- zirconium aluminum boride (ZrAl8B18) (R-3m, rhombohedral), pair in the far arrangement: optB88-vdW near-Fermi-level density of states (DOS, window half-width ≈ 0.4 eV) 0.133 states/eV per atom
- yttrium scandium nitride (YSc2N3) (Cmcm, orthorhombic), (100) surface plane, d_slab = 5.7 Å: GGA-PBEsol calculated smallest direct gap 1.237 eV
- SrMo6PS7 (P1), middle pair: r²SCAN (remark: doubtful: the cell, or its vacuum, may be too small for this result) pair binding energy (negative = bound) -0.638 eV
- As6Ga7Sb (Cm, monoclinic), S(As) center (site 1 of 3), 1/12 substitution: r²SCAN a 7.040 Å, lattice constant b 28.43 Å, c 4.068 Å, doped-site bond distance d_avg, averaged over the 4 nearest neighbours 2.489 Å, volume change per atom 0.666 %
- Hf5S6Se4 (C2/m, monoclinic): PET-OMat-S+D3(BJ) (machine-learned potential) V/N 22.8 Å3/atom
- Nb4CoAs (P4/mcc), (101) surface, 3.9 Å film: GGA-PBEsol surface energy 2.20 J/m^2
- C4Ga3O4ScY4 (Pm, monoclinic): GGA-PBEsol formation enthalpy -1.52 eV atom⁻¹
- Hg8S6TeSe (Cm): HISS V/N 26.8 Å3/atom
- cinnabar-phase cadmium telluride, Ni(Cd) center, 1/12 substitution: optB88-vdW (remark: doubtful: it includes the strain energy of another functional's geometry) energy of substitution 1.75 eV
- SrPd2Sb2, (100) film, about 14 Å thick: HISS calculated bandgap 0.00 eV
- NaAgC2 (P4/mmm): HSE V/N 19.1 Å3/atom
- MgIr8 (I4/mmm), (110) surface, 11.5 Å film: GGA-PBEsol surface energy 3.21 J/m^2
- AuCa3Ga6Mg3Pd5 (C2/m, monoclinic), dopants on nearby sites: r2SCAN+SOC near-Fermi-level density of states (DOS, window half-width ≈ 0.4 eV) 0.381 states/eV per atom
- lithium copper silicide (LiCu2Si) (Fm-3m, cubic): GGA-PBEsol V/N 11.5 Å3/atom; vs observed: volume = 12.04 Å³/atom (diffraction)
- Ti-Nb-Al compound TiNbAl (P6_3/mmc, hexagonal), (10-10) surface plane, d_slab = 7.9 Å: WC (remark: doubtful: it includes the strain energy of another functional's geometry) surface energy 2.48 J/m^2
- Br2Po2Th(001) slab (C2/m, monoclinic), d_slab = 6.7 Å: GGA-PBEsol valence band maximum below the vacuum level 5.11 eV
- indium aluminum telluride (InAlTe3) (Cc, monoclinic), (010) surface plane, d_slab = 6.4 Å: PBEsol+D3(BJ) calculated bandgap 0.98 eV
- dinickel silicide, slab cut parallel to the (100) plane, t ≈ 8 Å, outermost Ni atoms replaced with Co: DFT-LDA calculated bandgap 0.00 eV
- niobium diselenide (P6_3/mmc, hexagonal), Sb(Se) center (site 2 of 2), 1/32 substitution: r2SCAN+D3(BJ)-ATM+SOC (remark: doubtful: the cells may differ in a second way, such as a distortion that only some of them made, so their differences needn't come from the stated change) near-Fermi-level density of states (DOS, window half-width ≈ 0.4 eV) 0.600 states/eV per atom
- Ag2BaFeV2O8 (P-3m1): r²SCAN total magnetic moment per atom 0.29 Bohr magnetons per atom
- YCuIn (P-62m), (10-10) surface, 12.9 Å film: DFT-LDA near-Fermi-level density of states (DOS, window half-width ≈ 0.2 eV) 0.721 states/eV per atom
- SrCaPtAu (F-43m): PET-OMAD-S (machine-learned potential) V/N 23.2 Å3/atom
- ilmenite-type zinc metasilicate, Ge(Zn) center, 1/8 substitution: HSE energy of substitution 2.80 eV
- hafnium trisulfide (P2_1/m, monoclinic), Na(Hf) center, 1/8 substitution: vdW-DF-C09 (remark: doubtful: the moment doesn't fit the electron count, so bands are partly filled on this k-mesh) total spin moment m_s of the cell 0.778 Bohr magnetons, maximum local spin moment 0.175 Bohr magnetons